Computed values

At the r2SCAN level, tetragonal Au7Cu5 (P4/mmm, tetragonal) shows a bulk modulus of 156 GPa.
At the RPBE level, the (010) surface of CuSe2 (Pnnm) (slab: large) shows an adsorption energy of OH calculated with the RPBE functional of 1.35 eV, an adsorption energy of OOH calculated with the RPBE functional of 4.73 eV and a ΔE_OH* − ΔE_OOH* calculated with RPBE of -3.377 eV.
At the r2SCAN level, the (211) surface of cubic Ru2TaSc (Fm-3m, cubic) shows a surface energy γ of 2.79 J/m^2.
According to G0W0 with spin-orbit coupling, trigonal Al2Ga4O9 (P-3c1, trigonal) has a calculated VBM–CBM gap of 6.43 eV.
According to r2SCAN+U, monoclinic Mn2CoLi3O6 (C2, monoclinic) has a formation energy per atom of -2.00 eV/atom.
According to r2SCAN, monoclinic ZnCuNi3La (P2/m, monoclinic) has a V/N of 14.8 Å3/atom.
At the r2SCAN+rVV10 level, cubic RhNb3 (Pm-3n, cubic) shows a magnetic moment of 0.00 μ_B/atom.
According to r2SCAN, tetragonal MgLa2Si2 (P4/mbm, tetragonal) has a magnetic moment of 0.00 μ_B/atom.
At the r2SCAN level, hexagonal GaCo3GdB (P6/mmm, hexagonal) shows a degree of elongation of the equilibrium particle shape of 1, a degree of flatness of the equilibrium particle shape of 1.07, a Wulff-shape surface energy Σγ_hkl A_hkl/ΣA_hkl of 1.956 J/m^2, a 5 nm particle formation energy of -0.181 eV/atom and an equilibrium crystal shape (ECS) sphericity Ψ of 0.96.
According to r2SCAN+rVV10, the (103) surface of SrCu2O2 (I41/amd) has a surface energy γ of 1.08 J/m^2.
At the r2SCAN level, Cu2HgGeTe2S2 (C2) shows a V/N of 24.0 Å3/atom.
According to r2SCAN+rVV10, tetragonal Bi2Ba4O (I4mm, tetragonal) has a V/N of 37.1 Å3/atom.
According to r2SCAN, tetragonal AlCo2Fe2 (I4/mmm, tetragonal) has a formation energy per atom of -0.30 eV/atom.
At the r2SCAN level, monoclinic Ba3La2C5O15F2 (C2/m, monoclinic) shows a STH level depth of 2.06 eV and a hole self-trapping energy of 0.845 eV.
According to r2SCAN+U, the (11-1) surface of monoclinic Ni15MgSi8O32 (C2/m, monoclinic) has a surface energy γ of 1.86 J/m^2.
At the r2SCAN level, the (001) surface of orthorhombic ScYCaO4 (Pnma, orthorhombic) shows an ionisation energy of 5.93 eV.
At the RPBE level, the (10-10) surface of Y2Ge (P-62m) shows a DFT (RPBE) adsorption energy for N* of -2.67 eV.
According to r2SCAN, interstitial Cl in Ni31Si12 (P321) has a volume occupied by a single inserted Cl atom of 24.2 Å³ and a change in total magnetic moment of the cell on adding one Cl atom of 0.00 μ_B.
At the r2SCAN+rVV10 level, orthorhombic BiInK2 (Pbcm, orthorhombic) shows a mass per unit volume of 4.62 g/cc, an energy relative to the most stable decomposition products of 9 meV atom⁻¹, a cohesive energy of 2.20 eV/atom and an electronic density of states at the Fermi level N(E_F) of 0.12 per eV per atom.
According to r2SCAN+rVV10, monoclinic Cd7ZrSb16 (C2, monoclinic) has a magnetic moment of 0.00 μ_B/atom.
At the r2SCAN level, orthorhombic Al2CuTh (Cmcm, orthorhombic) shows a V/N of 19.9 Å3/atom.
At the r2SCAN+rVV10 level, TiSnSe3 (Pnma) shows a rigidity modulus of 18 GPa and a modulus of elasticity in tension of 45 GPa.
At the r2SCAN level, the (010) surface of monoclinic NbSnO4 (C2/c, monoclinic) shows a surface energy γ of 0.72 J/m^2.
Experimentally, Cd7P10 (Fdd2) has a volume of 21.49 Å³/atom (diffraction). At the r2SCAN level, orthorhombic Cd7P10 (Fdd2, orthorhombic) shows a V/N of 21.9 Å3/atom.
At the r2SCAN level, monoclinic Ni3DyAs2 (C2/m, monoclinic) (remark: 4f levels left out) shows a calculated VBM–CBM gap of 0.00 eV.
According to G₀W₀@r2SCAN, before the exciton, monoclinic LaSbO3 (P21/m, monoclinic) has a one-shot GW bandgap before subtracting the exciton binding energy of 3.67 eV.
At the r2SCAN+rVV10 level, the (100) surface of orthorhombic ScAsS (Pnma, orthorhombic) shows a surface energy γ of 0.77 J/m^2.
According to r2SCAN+U, tetragonal MoSrO4 has a calculated minimum direct band gap of 4.20 eV.
According to r2SCAN+rVV10, orthorhombic Cu2BaTe2 (Pnma, orthorhombic) has a degree of elongation of the equilibrium particle shape of 1.09, a degree of flatness of the equilibrium particle shape of 1.01, a Wulff-shape surface energy Σγ_hkl A_hkl/ΣA_hkl of 0.60 J/m^2, a 5 nm particle formation energy of -0.750 eV/atom and an equilibrium crystal shape (ECS) sphericity Ψ of 0.96.
At the PBE0 level, monoclinic Ba7EuO16 (Cm, monoclinic) shows a V/N of 16.4 Å3/atom.
Measurements on V2CaO4 (Pnma) find an optical gap of 0.07 eV (onset of optical conductivity, optical conductivity from reflectivity). According to r2SCAN+U, orthorhombic V2CaO4 (Fddd, orthorhombic) has a calculated minimum direct band gap of 1.28 eV.
At the r2SCAN level, monoclinic GeSeS (P21/c, monoclinic) shows a V/N of 27.5 Å3/atom.